First-principles data

rhombohedral Li3YCrN3 (No. 148) by r2SCAN => net moment 0.00 μB/atom
orthorhombic VCl2 (vanadous chloride) (No. 51) by HSE06 => net moment 0.00 μB/atom
trigonal EuMg2Bi2 (No. 164) by r2SCAN => net moment 0.00 μB/atom; vs observed: saturation moment per atom = 1.36 μB (trigonal CaAl2Si2-type, single crystal, 2 K, SQUID magnetometry)
anti-bixbyite triberyllium diphosphide by r2SCAN => net moment 0.00 μB/atom
Lu3AlN (Pm-3m) by r2SCAN => net moment 0.00 μB/atom
Ta2VO4 (Pnnm) by r2SCAN => net moment 0.00 μB/atom
hexagonal Hf7Ir3 (No. 186) by r2SCAN => net moment 0.00 μB/atom
rhombohedral Fe3Mo5N8 (No. 160) by r2SCAN => net moment 0.00 μB/atom
V2OSe2 (I4/mmm) by PBE => net moment 0.00 μB/atom
monoclinic CaAlF5 (calcium pentafluoroaluminate) (No. 8) by PBE => net moment 0.00 μB/atom
cubic Co3Sb2O6 (No. 217) by r²SCAN+U => net moment 0.00 μB/atom
Na2IrO4 (P-1) by r2SCAN => net moment 0.00 μB/atom
rhombohedral Cs4BeP2 (No. 166) by r²SCAN+rVV10 => net moment 0.00 μB/atom
MnFe7C (I4mm) by r2SCAN => net moment 2.31 μB/atom
orthorhombic Ti2O3(SO4) (No. 66) by HSE06 => net moment 0.00 μB/atom
rhombohedral LiLaMgIrO6 (No. 146) by r2SCAN (remark: the magnetic order is undecided) => net moment 0.00 μB/atom
orthorhombic Rb2NiP2 (No. 63) by PBE => net moment 0.00 μB/atom
orthorhombic Ca2RuCu (No. 38) by r2SCAN => net moment 0.00 μB/atom
cubic Ba2EuBiO6 (No. 225) by r²SCAN+rVV10 (remark: the magnetic order is undecided) => net moment 0.00 μB/atom
cubic Cs2KGaBr6 (No. 225) by r²SCAN+rVV10 => net moment 0.00 μB/atom
Ba2Fe2O5 (I4/mmm) by r²SCAN+rVV10 => net moment 1.11 μB/atom
orthorhombic YbI2 (ytterbium diiodide) (No. 64) by PBE => net moment 0.00 μB/atom
cubic WRe (No. 221) by r2SCAN => net moment 0.00 μB/atom
chalcopyrite BeGeAs2 by r²SCANh => net moment 0.00 μB/atom